First-principles data

In the lab, Sn (Fd-3m) shows a volume of 34.19 Å³/atom (diffraction). We ran DFT-LDA on diamond cubic Sn and found that its volume per atom is 33.6 Å3/atom.
When Li₂CaGeO₄ [I4̄2m] ((001)-plane biaxial strain: -1%) is calculated with PW91 (remark: doubtful), the harmonic mean of the directional hole effective masses is 1.831 mₑ.
When Cd2SSe [P4/mmm] is calculated with DFT (PBE), the formation energy from the elements is -0.47 eV/atom.
When AsTaO₄ [Pmn2₁] (lattice parameters set to SbTaO₄ values) is calculated with WC, the calculated band gap is 2.24 eV.
We ran DFT (PBE) on CGeSi₆ [P3m1] and found that its DOS within ~0.2 eV of EF is 0.099 states/eV per atom.
When Sr₂TiSnO₆ [I4/m] (uniaxially strained by +2% along [110]) is calculated with DFT (PBE), the calculated band gap is 2.74 eV.
When SnGeSi₂O₈ [Imm2] is calculated with DFT (PBEsol), the a-axis length is 6.179 Å, the unit cell dimension b is 6.321 Å, the length of lattice vector c is 5.761 Å, the calculated density is 5.543 g/cm3 and the mean NN distance is 1.812 Å.
When K₂TaNbO₆ [Pm] is calculated with MACE-MPA-0 (machine-learned potential), the volume per atom is 13.4 Å3/atom.
We ran DFT (PBE) on B₂AsSb [R3m] and found that its calculated lowest direct bandgap is 1.266 eV.
We ran PBE0@PBE on an ultrathin sheet of As₄Se₃S₃ (uniaxial strain of +4% parallel to the shortest primitive vector) (remark: doubtful) and found that its conduction band minimum below the vacuum level is 2.97 eV.
We ran DFT (PBE) on V2NbTa2C5 [Imm2] and found that its volume per atom is 10.4 Å3/atom.
We ran r2SCAN meta-GGA on SbAlNP [R3m] (remark: doubtful: the gap is so narrow that the bands may be inverted) and found that its electron effective mass is 0.32 mₑ.
We ran r2SCAN+rVV10 on TiPbS2Se2 [P3m1] and found that its DOS within ~0.2 eV of EF is 0.205 states/eV per atom.
When Cd₄HgTe₅ [Imm2] (uniaxially strained by +0.5% along [100]) is calculated with r2SCAN meta-GGA, the a-axis length is 4.667 Å, the unit cell dimension b is 23.20 Å, the length of lattice vector c is 6.534 Å, the calculated density is 6.047 g/cm3, the mean NN distance is 2.841 Å and the shortest bond length from Cd to its first coordination sphere is 2.839 Å.
When Ti₄C₃N [Pm3̄m] (uniaxially strained by -1.5% along [001]) is calculated with DFT (PBEsol) (remark: without LO-TO splitting), the highest-frequency Γ mode without LO–TO splitting is 640 1/cm.
We ran r2SCAN meta-GGA on LiAg₂Al [P4/mmm] ((001)-plane biaxial strain: +1.5%) and found that its lowest optical phonon frequency at Γ (imaginary shown as negative) is 86.96 1/cm.
Measurements on C (Fd-3m) find a shear modulus of 535 GPa (diamond, Voigt-Reuss-Hill average), a Young's modulus of 1141 GPa (diamond, indenter tip), a C11 of 1076 GPa (diamond, single crystal, 298 K, adiabatic), a C12 of 125 GPa (diamond, single crystal, 298 K, adiabatic) and a C44 of 575.8 GPa (diamond, single crystal, 298 K). When diamond (C) is calculated with DFT (PBE), the G_VRH is 518.7 GPa, the E_VRH is 1114 GPa, the elastic stiffness coefficient c11 is 1053 GPa, the elastic stiffness coefficient c12 is 127.0 GPa and the elastic stiffness coefficient c44 is 559.6 GPa.
When CoBC [P6̄m2] is calculated with r2SCAN meta-GGA, the DOS within ~0.2 eV of EF is 0.443 states/eV per atom, the Fermi velocity averaged over the Fermi surface is 2.903 10⁵ m/s, the spin polarization ratio near the Fermi energy is -82.17 % and the maximum site-projected spin moment is 1.800 Bohr magnetons.
We ran SCAN on MgZnAl₄O₈ [Cm] (remark: doubtful: it includes the strain energy of another functional's geometry) and found that its formation energy from the elements is -3.01 eV/atom.
We ran vdW-DF-C09 on HfCd₂ [Fd3̄m] and found that its bulk elastic modulus is 111 GPa.
We ran DFT (PBEsol) on B2 RuAl (remark: without LO-TO splitting) and found that its highest-frequency Γ mode without LO–TO splitting is 322 1/cm.
We ran HSE06@PBE on InAl₃O₆ [R3] ((0001)-plane biaxial strain: -2%) and found that its calculated lowest direct bandgap is 5.727 eV.
When CuFe₅Se₆ [P3̄m1] (uniaxially strained by -1% along [112̄0]) is calculated with SevenNet-l3i5 (machine-learned potential), the volume per atom is 16.2 Å3/atom.
When R8 Si [R3̄] ((0001)-plane biaxial strain: -2%) is calculated with SCC-DFTB (tight binding), the lowest optical phonon frequency at Γ (imaginary shown as negative) is 124.5 1/cm.